Calculated properties

| Compound | Space group | Method | Result | expt. |
|---|---|---|---|---|
| ThMnI₆ | R3, rhombohedral | r²SCAN+U | computed smallest direct gap 3.14 eV | - |
| InCs₂SbBr₆ | Fm3̄m, cubic | HSEsol | computed electronic band gap 0.34 eV | - |
| Mn₅As₂Se₂ | Cccm, orthorhombic | DFT (r2SCAN) | crystallographic density Dx 4.83 g/cm^3; cohesive energy Ec 3.63 eV/atom | - |
| NaVO2 | R-3m | r²SCAN+rVV10 | average volume per atom 10.2 Å3/atom | - |
| vanadium dioxide(M1) | - | r²SCAN+U+rVV10 | computed electronic band gap 0.47 eV | band gap 0.6 eV (monoclinic M1) |
| Fe₂KF₆ | P4/mmm, tetragonal | DFT (r2SCAN) | net spin moment 0.00 Bohr magnetons per atom | - |
| Ni₂BaF₆ | Fm3̄m, cubic | DFT (r2SCAN) | computed smallest direct gap 3.28 eV | - |
| Au₂Nb | P6/mmm, hexagonal | DFT (r2SCAN) | crystallographic density Dx 15.66 g/cm^3; cohesive energy Ec 4.59 eV/atom; density of states at the Fermi level 0.27 per eV per atom | - |